formula; space group; case; method; remark; calculated band gap [eV]; observed
Ba₄PtP; P2/m, #10; -; r2SCAN+SOC; -; 0.0; -
Ti4AlAg3; I4/mmm; -; hybrid DFT (HSE06); -; 0.0; -
CsYSnCl₆; P312, #149; -; rVV10; -; 3.8; -
BaLaAuS₃; Cmcm, #63; -; DD-r2SCANH; -; 2.9; -
Cs₃Li₂Cl₅; Imm2, #44; fixed Cs₃Li₂Br₅ cell; AM05; -; 4.5; -
LaLuCu2O2Se2; P4mm; -2% biaxial strain in the (100) plane; r2SCANh; -; 2.1; -
Sc2SeP; P63/mmc; -; DFT (r2SCAN); -; 0.0; -
ZnIn2SnO6; R3; -1.2% uniaxial strain along [0001]; r2SCAN0; -; 4.1; -
ScZr₄Cd; Cmmm, #65; -; HSEsol; doubtful: it relaxed to a cell whose proportions differ from the given one's by over 8%; 0.0; -
CsRb₂CeCl₆; R3, #146; -; DFT (r2SCAN); -; 1.2; -
gamma-indium monoselenide; -; uniaxial strain ∥ [11̄00]: +3%; B3LYP; -; 1.1; unstrained InSe (rhombohedral, R3m): band gap 1.32 eV (indirect)
MgBi₂O₄; C2/m, #12; -; MGGAC; -; 2.8; -
Cu₂TlAlSe₄; I4̄2m, #121; -; DFT-PBEsol; -; 0.0; -
KGaSnS4; I-4; -1.5% biaxial strain in the (001) plane; hybrid DFT (HSE06); -; 3.6; unstrained KGaSnS4 (cubic, Pa-3): band gap 2.1 eV
zirconium silicate; I4₁/amd, #141; -; B3LYP; -; 6.7; band gap 7.1 eV (estimate from synchrotron-excited luminescence spectra)
PtAl4; I4/mmm; -; WC; -; 0.0; -